DFT results

Ga2AlNP2 [Imm2] was studied in SevenNet-0 (machine-learned potential), where its enthalpy of formation equals -0.41 eV atom⁻¹. When NbMn2 (P63/mmc) is measured, the formation enthalpy is -45.04 kJ/mol (C14 Laves, MgZn2-type, 298 K, drop isoperibolic calorimetry in Ni bath). Within PBE, NbMn2 [P63/mmc] (remark: doubtful: it includes the strain energy of another functional's geometry) is found to have an enthalpy of formation of -0.07 eV atom⁻¹.